DFT results

- HgSnSTe (P4/mmm), at 4 GPa: DFT-PBE volume 25.5 Å³ per atom
- MgZn5O6 (P31m): rigid-ion Morse (force field) volume 11.7 Å³ per atom
- SiGe (P63mc): DFT (r2SCAN) (remark: without LO-TO splitting) highest zone-center phonon 490 cm⁻¹; vs measured: Si0.5Ge0.5 (diamond-type random alloy, Fd-3m): highest zone-centre phonon 490 cm⁻¹ (film, 300 K, Raman scattering)
- WSSe (P-3m1): GFN1-xTB (tight binding) bulk modulus 59 GPa